DFT results

At the r2SCAN level, the Zr-Ni-In compound ZrNiIn (P6̄2c, hexagonal) shows a volume of 17.7 Å³ per atom.
At the r2SCAN level, Zn₂SeS (P4̄m2, tetragonal) shows a volume of 21.1 Å³ per atom.
At the r2SCAN level, the Li-Au-In compound Li₆Au₃In (P2₁/m, monoclinic) shows a volume of 16.1 Å³ per atom.
As measured, K2Te3 (Pnma) has a volume of 37.70 Å³/atom (diffraction). According to r²SCAN+rVV10, potassium telluride (K₂Te₃) (Cmc2₁, orthorhombic) has a volume of 36.9 Å³ per atom.